{"formula": "KSn", "sg": "No. 63", "xc": "GGA-PBE", "volume [Å³/atom]": 42.2, "expt.": "KSn (I41/acd): volume 37.93 Å³/atom (295 K, diffraction)"}
{"formula": "Zr2MoC", "sg": "No. 194", "xc": "r²SCAN", "volume [Å³/atom]": 16.4}
{"formula": "AgCuSn3", "sg": "P3m1", "xc": "SevenNet-l3i5 (machine-learned potential)", "volume [Å³/atom]": 23.4}
{"formula": "sphalerite-type cadmium telluride", "xc": "PET-OMAD-S (machine-learned potential)", "volume [Å³/atom]": 34.3, "expt.": "volume 34.01 Å³/atom (diffraction)"}